- Mo5Ti (C2/m): HSE06 density of states within about 0.2 eV of the Fermi energy 0.444 states/eV per atom
- Fe3RuGa12 (Amm2): PET-OMat-S+D3(BJ) (machine-learned potential) cell volume per atom 16 Å³/atom
- AlCu2Ti (Fm-3m), under uniaxial strain of -1.5% in the [110] direction: HSE06 cell volume per atom 13 Å³/atom [observed: unstrained AlCu2Ti (Fm-3m): volume 13.66 Å³/atom (diffraction)]
- Fe6GeZn (P4/mmm), (001) biaxial strain, ε = +0.8%: SevenNet-0 (machine-learned potential) lowest optical-branch frequency at the BZ center (negative for an imaginary mode) 56.26 cm^-1
- S2Se4Ti3 (P3m1): rVV10 lowest optical-branch frequency at the BZ center (negative for an imaginary mode) 25.17 cm^-1
- CoMg3Ni2Pt6 (C2/m): PBEsol (remark: without LO-TO splitting) highest optical phonon frequency at Γ 369 cm^-1
- Be2SiGeP3Sb (P1): PBEsol cell volume per atom 19 Å³/atom
- Cs2ZnGeTe4 (I-42m): GW (G0W0@PBE) calculated energy gap 1.8 eV
- Fe2RuZn3 (P4/mmm), on the lattice of Fe2RuAl3: PBEsol magnetic moment per atom 0.8 μ_B/atom
- AuMgRuZr (P4mm): rSCAN cell volume per atom 18 Å³/atom
- C3GaNSi3 (Pm): r2SCAN formation energy per atom -0.5 eV/atom
- Hg3Te4Zn (Amm2): PET-OMat-S (machine-learned potential) lowest optical-branch frequency at the BZ center (negative for an imaginary mode) 19.40 cm^-1
- HfN3NbZr (P3m1), (0001) biaxial strain, ε = -2.25%: HSE06 lowest optical-branch frequency at the BZ center (negative for an imaginary mode) 126.5 cm^-1
- Cu2S3Si (Cmc21): r²SCAN+rVV10 cell volume per atom 17 Å³/atom
- C3MoNbTa (P4mm): HSE06 cell volume per atom 11 Å³/atom
- BCRb (P63/mmc): HSE06 formation energy per atom 0.5 eV/atom
- Al6IrPt4Rh (I4/mmm): PBEsol B0 189 GPa
- BeCdHgSe3 (P3m1): r2SCAN electron effective mass m* 0.09 m0
- SrCaAl2Si2O8F2 (C2), -1.5% biaxial strain in the (010) plane: r2SCAN calculated energy gap 6.2 eV
- CuIrS4Sn (Imma): SOGGA formation energy per atom -0.5 eV/atom
- fluorite CeO2, (001) biaxial strain, ε = +1%: LAK cell volume per atom 14 Å³/atom [observed: unstrained CeO2 (Fm-3m): volume 13.20 Å³/atom (diffraction)]
- PdV4 (Fmmm): PBEsol+SOC density of states within about 0.2 eV of the Fermi energy 1.210 states/eV per atom
- As3HgMgPSn2 (P1): HSE06 formation energy per atom -0.2 eV/atom
- GeO2 (Pnma): r2SCAN lattice parameter b 3.702 Å, density 4.785 g/cc [observed: GeO2 (phase not stated): density 4.228 g/cm³ (298 K)]
- Mg2AuAg (P4/mmm): r²SCAN+rVV10 cell volume per atom 17 Å³/atom
- Hf2N3Ti2 (I4/mmm): PBEsol formation energy per atom -1.7 eV/atom
- AlO6Pb2Ta (Pmm2): PBEsol cell volume per atom 12 Å³/atom
- Nb3Pd (Cmmm): r²SCAN+rVV10 cell volume per atom 17 Å³/atom
- BrClO4Pb2Sb2 (Amm2), under uniaxial strain of -1.6% in the [001] direction: BEEF-vdW cell volume per atom 20 Å³/atom
- MnRu2Ta (P4/mmm): PBEsol elastic tensor component C12 128.6 GPa, elastic tensor component C13 214.2 GPa, elastic tensor component C33 369.3 GPa, elastic tensor component C44 151.4 GPa, maximum site-projected spin moment 3.320 Bohr magnetons, Poisson's ratio (Voigt–Reuss–Hill average) 0.297
- BaCu2O3SeTi (P1): PBEsol B0 51 GPa
- Na2O4Te (I4/mmm): MACE-MPA-0 (machine-learned potential) cell volume per atom 14 Å³/atom [observed: Na2O4Te (Pbcn): volume 13.22 Å³/atom (diffraction)]